ordered Sn0.25Si0.75O2 (Cmmm, #65), -1.2% uniaxial strain along [100] | PET-MAD-S 1.6 (machine-learned potential) | volume: 9 Å³/atom
rock-salt cadmium telluride (Fm-3m, #225) | WC | volume: 27 Å³/atom [observed: CdTe (F-43m): volume 34.01 Å³/atom (diffraction)]